2H delafossite AlCuO2, at 12 GPa
functional: PET-OMAD-S (machine-learned potential)
volume: 9 Å³/atom
experiment: AlCuO2 (P63/mmc) at ambient pressure: volume = 9.99 Å³/atom (diffraction)

spinel CdS4Y2
functional: optB88-vdW
volume: 26 Å³/atom

CoNiGeSi (P21), -1.6% biaxial strain in the (001) plane
functional: WC
volume: 11 Å³/atom

CuGaI4 (#10)
functional: PBE+D3
volume: 32 Å³/atom
experiment: CuGaI4 (I-4): volume = 35.91 Å³/atom (diffraction)

BaO8V4 (#12)
functional: PBE+U
volume: 15 Å³/atom

NaTl (Fd-3m)
functional: PBE+D4
volume: 27 Å³/atom
experiment: volume = 26.19 Å³/atom (diffraction)

H3O9P3Sc2 (#176), +0.75% biaxial strain in the (0001) plane
functional: DFT (PBE)
volume: 15 Å³/atom
experiment: unstrained H3O9P3Sc2 (P63/m): volume = 13.52 Å³/atom (293 K, diffraction)

Bi2ClO4Y (#123), +1.5% uniaxial strain along [001]
functional: DFT (PBE)
volume: 17 Å³/atom
experiment: unstrained Bi2ClO4Y (P4/mmm): volume = 16.46 Å³/atom (diffraction)

β-quartz O2Si
functional: DFT (LDA)
volume: 13 Å³/atom
experiment: volume = 13.23 Å³/atom (diffraction)

hexagonal O3W (#191)
functional: DFT (PBE)
volume: 15 Å³/atom
experiment: volume = 14.99 Å³/atom (diffraction)

Ir2PtPdSi4 (Pm), -1.6% biaxial strain in the (001) plane
functional: DFT (r2SCAN)
volume: 14 Å³/atom

rock-salt OZn (#225), +1% biaxial strain in the (001) plane
functional: DFT (PBEsol)
volume: 10 Å³/atom
experiment: unstrained OZn (P63mc): volume = 11.90 Å³/atom (293 K, diffraction)

CdO2Zn (#156)
functional: SevenNet-0 (machine-learned potential)
volume: 15 Å³/atom

SSe7W4 (#156)
functional: r²SCAN+rVV10
volume: 20 Å³/atom

S (#152)
functional: revPBE+D3
volume: 26 Å³/atom
experiment: S (Fddd): volume = 25.76 Å³/atom (298 K, diffraction)

CdO10Sn4Zn (#38), +1% biaxial strain in the (010) plane
functional: DFT (PBEsol)
volume: 14 Å³/atom

quaternary Heusler MnCoNiSn (F-43m)
functional: DFT (PBE)
volume: 14 Å³/atom

AgF12LiSb2 (#166), at 5 GPa
functional: PET-MAD-S 1.6 (machine-learned potential)
volume: 15 Å³/atom

H4KN2Rb (#6), +1.5% uniaxial strain along [100]
functional: DFT (r2SCAN)
volume: 14 Å³/atom

Al2GaN4Sc (#111), at 10 GPa
functional: PET-MAD-S 1.6 (machine-learned potential)
volume: 11 Å³/atom

Nb2O5 (#59), -2% uniaxial strain along [001]
functional: CHGNet 0.3.0 (machine-learned potential)
volume: 14 Å³/atom
experiment: unstrained Nb2O5 (C2/c): volume = 11.91 Å³/atom (diffraction)

AsHf (#225)
functional: PET-OMat-S (machine-learned potential)
volume: 20 Å³/atom

chalcopyrite As2MgSn (#122)
functional: DFT (PBEsol)
volume: 28 Å³/atom

Sr2ZrTiO6 (I4/m), +0.5% uniaxial strain along [001]
functional: DFT (PBEsol)
volume: 13 Å³/atom

SrSnO3 (P4/mbm)
functional: MACE-MPA-0+D3(BJ) (machine-learned potential)
volume: 13 Å³/atom
experiment: SrSnO3 (Pnma): volume = 13.07 Å³/atom (diffraction)

AgBiBr6CsK (#216), +1.5% biaxial strain in the (110) plane
functional: DFT (PBEsol)
volume: 35 Å³/atom

Pt2S7SeSn2 (#156)
functional: PBE+D3(BJ)
volume: 20 Å³/atom

SnSiC2 (Pmm2)
functional: DFT (LDA)
volume: 14 Å³/atom

LiNaS2Zn (#119)
functional: DFT (PBEsol)
volume: 18 Å³/atom

AgLiS2Zn (#119)
functional: DFT (PBEsol)
volume: 17 Å³/atom

NbS3SeSn (#156)
functional: PBE+D3(BJ)
volume: 21 Å³/atom

WS3 (P-421m)
functional: PET-OMAD-S (machine-learned potential)
volume: 25 Å³/atom